Compound & Symmetry & System & Theory & Remark & Result & measured \\
\hline
W$_{2}$Mn$_{3}$Si & P6$_{3}$/mmc & -3.6% strain applied along the [0001] axis & SCAN & - & magnetic moment 0.80 μB per atom & - \\
B2 LiAu & - & - & GGA-PBE & - & calculated band gap 0.00 eV & - \\
IrTe$_{2}$ & P-3m1 & - & PBE+D3(BJ) & - & volume 23.7 Å³ per atom & IrTe2 (C2): volume 23.77 Å³/atom (100 K, diffraction) \\
cubic CsPbF$_{3}$ & Pm-3m & - & HSE & - & calculated band gap 3.76 eV & - \\
AuGaS2 & P4/nmm & - & GGA-PBEsol & doubtful: it includes the strain energy of another functional's geometry & formation energy -0.28 eV per atom & - \\
W$_{3}$TaSi$_{8}$ & P2/m & - & MS2 & doubtful: it includes the strain energy of another functional's geometry & formation energy -0.21 eV per atom & - \\
ordered InTe$_{0.25}$Se$_{0.5}$S$_{0.25}$ & Cm & - & r²SCAN & - & electron effective mass 0.69 electron masses & - \\
WSSe & P-6m2 & under biaxial strain of -1.6% in the (0001) plane & PET-MAD-S 1.6+D3(BJ) (machine-learned potential) & - & volume 18.8 Å³ per atom & - \\